Crystal; Space group; System; Method; Remark; Magnetization M [μB per atom]; experiment
Co3Ni; P-6m2, #187; P = 16 GPa; WC; -; 1.32; -
Ba2NiO3F; P4/nmm, #129; -; r2SCAN+rVV10; -; 0.14; -
MnNbZn4; F-43m, #216; lattice parameters set to TiNbZn4 values; r2SCAN meta-GGA; -; 0.12; -
Rb2PuCl6; P-3m1, #164; -; HLE17; -; 0.44; -
Na3Mn2AsO6; C2/m, #12; -; HSE06 hybrid DFT; -; 0.00; -
TiVPtS6; Cm, #8; (010) biaxial strain, ε = -1%; r2SCAN+D3(BJ); -; 0.11; -
β-O; R-3m; -2% biaxial strain in the (0001) plane; r2SCAN meta-GGA; -; 1.00; -
NaCoRhF6; P312; -; rSCAN; -; 0.33; -
Bi2RuAlO6; R-3, #148; (0001) biaxial strain, ε_∥ = +1.5%, ε_⊥ = 0; r2SCAN meta-GGA; -; 0.10; -
NaMoTl2F6; Fm-3m; -; mBJ; -; 0.30; -
Rb2LiNiF6; Fm-3m, #225; (111)-layered antiferromagnetic order; HSE06 hybrid DFT; -; 0.00; -
ErLi2Au3; P4/mmm, #123; -; HSE06 hybrid DFT; not the ground state; 0.52; -
Fe2CoGe; F-43m, #216; [001] axis strained uniaxially by +1%; GGA-PBEsol; -; 1.26; unstrained Fe2CoGe (F-43m): saturation moment per atom = 1.25 μB (polycrystal, 5 K, SQUID magnetometry at 5 T)
IrCr2SbO8; Cmmm, #65; +1.5% strain along [001], no Poisson relaxation; GGA-PBEsol; -; 0.33; -
Mn4N; Pm-3m; -; r2SCAN meta-GGA; -; 2.82; saturation moment per atom = 0.23 μB (ε, extrapolated to 0 K)
BiFeO3; R3c; -; GGA-PBEsol; not the ground state; 0.64; BiFeO3 (perovskite): saturation moment per atom = 0.01 μB (in a saturating field, 5 K, weak ferromagnetism of canted antiferromagnet, epitaxial film, SQUID magnetometry)
MnBiO4; I41/amd, #141; udud magnetic order; DFT-LDA; -; 0.00; -
Pd9Ni2Se; P4/mmm; on the lattice of Pd9Ni2Te; r2SCAN meta-GGA; doubtful; 0.39; -
Co2In2Cu; R3m, #160; lattice parameters set to Co2Ag2Cu values; GGA-PBEsol; -; 0.46; -
TiTe3; P4/mmm, #123; -; vdW-DF2; -; 0.50; -
Ta3NbW2Co2; Pmm2, #25; lattice parameters set to Ta3NbW2Ru2 values; DFT-LDA; -; 0.00; -
Ti4CoIr8Al3; P4/mmm, #123; P = 8 GPa; r2SCAN+rVV10; -; 0.18; -
CrNi3; Pmmm; +0.5% biaxial strain in the (001) plane; r2SCAN meta-GGA; -; 0.58; -
Mn3Ga2Si; Cmmm, #65; lattice parameters set to Mn3Al2Si values; r2SCAN+rVV10; -; 1.28; -